Simulation summary

## ReNiSn in P-42m
DFT-PBEsol results
enthalpy of formation: 0.47 eV/atom

## ordered MnSe0.5Te0.5 in P3m1
DFT (LDA) results
remark: not the ground state
cell volume per atom: 26.7 Å^3/atom

## Cu2InBSe4 in C2
DFT-HSE06 results
median optical excitation energy: 5.639 eV

## CoRuNi4Zn2C2 in I4/mmm
DFT-HSE06 results
bulk modulus B0: 226 GPa

## Pu in Fddd, +1.2% biaxial strain in the (010) plane
DFT-PBEsol results
cell volume per atom: 17.0 Å^3/atom
experiment: unstrained Pu (P21/m): volume 20.03 Å³/atom (diffraction)

## Ti4Ir2Co in R-3m
PET-OMat-S (machine-learned potential) results
enthalpy of formation: -0.61 eV/atom

## Y4SnTe4 in C2/m
MACE-MPA-0 (machine-learned potential) results
cell volume per atom: 33.2 Å^3/atom

## C5FeO5 in C2/c
DFT-HSE06 results
theoretical Eg (direct): 4.885 eV

## CuAlSSe in Cc, P1 ordered phase, 67% dissimilar pairs
DFT-r2SCAN results
cell volume per atom: 19.9 Å^3/atom

## Ag3Cu3Pt in Cmcm, +1% biaxial strain in the (100) plane
DFT-PBEsol results
cell volume per atom: 14.3 Å^3/atom

## In2AgAu3Sn3 in P3m1
DFT-PBEsol results
cell volume per atom: 23.1 Å^3/atom

## Hg4SnSe2Te3 in R-3m
WC results
remark: doubtful
average DOS within approximately ±0.2 eV of the Fermi level: 0.326 states/eV per atom